Computed values

Q: What does DFT-r2SCAN give for hexagonal CuNbS2 (P-6m2)?
A: The mean atomic volume is 18.0 Å³/atom.

Q: What does DFT-r2SCAN give for tetragonal CsAgC2 (P4/mmm)?
A: The formation enthalpy is 0.32 eV atom⁻¹.

Q: What does DFT-r2SCAN give for tetragonal Mg(ClO4)2 (I-4m2)?
A: The formation enthalpy is -0.44 eV atom⁻¹.
When Mg(ClO4)2 (P21/c) is measured, the formation enthalpy is -588.3 kJ/mol, or -0.5543 eV/atom (298 K).

Task: estimate the r²SCAN+rVV10 result for orthorhombic Li9Ni2O4F5 (Immm).
Answer: formation enthalpy -2.44 eV atom⁻¹

Task: estimate the DFT-HSE06 result for alpha-Cs3Sb2Cl9 (P-3m1).
Answer: theoretical Eg^dir 2.99 eV
Experimentally, Cs3Sb2Cl9 (orthorhombic beta phase, Pnma) has an optical gap of 2.98 eV (UV-vis diffuse reflectance).

Task: estimate the r²SCAN+U+rVV10 result for rhombohedral LiV(OH)6 (R3).
Answer: ρ 2.56 g/cm^3 and signed distance to the hull of all other phases (positive above) 100 meV/atom

Task: estimate the DFT-PBE result for rhombohedral Lu3Pt4 (R-3).
Answer: formation enthalpy -1.21 eV atom⁻¹

Task: estimate the DFT-r2SCAN result for trigonal Cr2IrN (P-3m1).
Answer: mean atomic volume 11.0 Å³/atom

Task: estimate the DFT-r2SCAN result for rhombohedral LiCa3OsO6 (R-3c).
Answer: magnetization M 0.00 μB per atom

Task: estimate the DD-r²SCANH with spin-orbit coupling result for titanite-type CaGe2O5 (C2/c).
Answer: minimum direct energy gap less the fundamental gap with the dielectric-dependent hybrid DD-r²SCANH 0.03 eV

Task: estimate the DFT-r2SCAN result for LaGa2Ge2 (R-3m) (no spin).
Answer: mean atomic volume 23.2 Å³/atom

Q: What does DFT-PBE give for tetragonal NaAlH4?
A: The theoretical Eg^dir is 4.72 eV.

Q: What does DFT-r2SCAN give for Fe2IrH (P-3m1)?
A: The largest local moment is 2.71 μB, the saturation magnetic polarisation Js is 0.00 T, the modulus of the electron spin polarization P(EF) is 0.0 % and the energetic preference for ferromagnetism over the lowest-lying alternative ordering is -58.8 meV per magnetic atom.

Task: estimate the DFT-r2SCAN result for rhombohedral MgAl2GeO6 (R3).
Answer: theoretical band gap 5.34 eV

Task: estimate the DFT-r2SCAN result for CsRbZrF6 (P3m1).
Answer: mean atomic volume 18.5 Å³/atom

Q: What does r²SCAN+U give for rhombohedral VMoF6 (R-3)?
A: The largest local moment is 1.76 μB, the saturation magnetic polarisation Js is 0.55 T and the energetic preference for ferromagnetism over the lowest-lying alternative ordering is 3 meV per magnetic atom.